{"compound": "Mg₈Cd₄Zn₃BeS₁₆", "space_group": "I-4m2", "method": "r²SCANh", "volume per atom [Å³/atom]": 22.0}
{"compound": "V₆CoRh", "space_group": "Pm-3", "method": "DFT (r2SCAN)", "volume per atom [Å³/atom]": 12.9}
{"compound": "Sc₄Ni₃Ru", "space_group": "P4/mmm", "method": "DFT (r2SCAN)", "volume per atom [Å³/atom]": 15.8}
{"compound": "Sn₅Se₄", "space_group": "P2₁/c", "method": "r²SCAN+rVV10", "volume per atom [Å³/atom]": 28.8}
{"compound": "Hg₂As₃Br", "space_group": "C2/c", "method": "r²SCAN+rVV10", "volume per atom [Å³/atom]": 25.4}
{"compound": "ScVO3", "space_group": "Ibca", "method": "hybrid DFT (HSE06)", "volume per atom [Å³/atom]": 11.1}
{"compound": "Y₂Te₂Se", "space_group": "R-3m", "method": "r²SCAN+rVV10", "volume per atom [Å³/atom]": 32.0}
{"compound": "Ag2MoO4", "space_group": "Fd-3m", "method": "r²SCAN+rVV10", "volume per atom [Å³/atom]": 14.1, "measured": "volume = 14.45 Å³/atom (298 K, diffraction)"}